Calculated properties

Formula, Symmetry, Case, Theory, Remark, Result, lab value
monoclinic Sb6SeTe8, "Cm, monoclinic", +3.6% shear strain between [010] and [001], PBE+D3(BJ), -, strain energy 5.317 meV per atom; σ_shear 1.490 GPa, -
tetragonal Ta3Al5, "P4/mmm, tetragonal", -, DFT (r2SCAN), -, V/N 16 Å³ per atom, -
O3-NaNiO2, R-3m, -, DFT-PBEsol, -, electronic density of states near the Fermi level (within about 0.2 eV) 0.548 states/eV per atom; mean carrier speed at the Fermi energy 1.363 10⁵ m/s; spin polarization near the Fermi level 99.53 %; largest local magnetic moment (spin contribution) 0.725 μ_B, "NaNiO2 (monoclinic Jahn-Teller distorted layered structure, C2/m): ordered moment 1 μB (powder, for Ni, neutron diffraction)"
tetragonal CaLaScO4, "I4mm, tetragonal", -, MACE-MPA-0 (machine-learned potential), -, V/N 14 Å³ per atom, -
VS2, -, "sheet, +0.75% uniaxial strain along a shortest lattice vector", DFT-PBE, -, electron affinity 5.8 eV, -
LiMnNbO4, Imma, -, DFT (LDA), not the ground state, mass density 4.824 g cm⁻³; mean NN distance 1.950 Å; lattice parameter a 5.698 Å; lattice parameter b 6.029 Å; lattice parameter c 8.769 Å; average of the 6 shortest interatomic distances from the Mn site 2.054 Å, -
orthorhombic NbNBr, "Cmmm, orthorhombic", -, PET-OMat-S (machine-learned potential), -, formation energy from the elements -0.6 eV atom⁻¹, -
monoclinic GeSn3, "C2/m, monoclinic", at 2 GPa, DFT-PBEsol, -, V/N 30 Å³ per atom, -